Calculated properties

| compound | symmetry | case | functional | remark | ω_max(Γ) [cm-1] | experiment |
|---|---|---|---|---|---|---|
| MnFeNi10 | No. 12 | - | MACE-MPA-0 (machine-learned potential) | without LO-TO splitting | 278 | - |
| LiO | No. 136 | uniaxially strained by +0.8% along [100] | r2SCAN | without LO-TO splitting | 875 | unstrained LiO (P63/mmc): highest zone-centre phonon = 790 cm⁻¹ (powder, Raman) |
| W5Ti3 | No. 6 | - | PBEsol | without LO-TO splitting | 319 | - |
| MnO | No. 186 | cell parameters taken from CdO | SevenNet-0 (machine-learned potential) | without LO-TO splitting | 374 | unstrained MnO (Fm-3m): highest zone-centre phonon = 267 cm⁻¹ (295 K, infrared reflectivity) |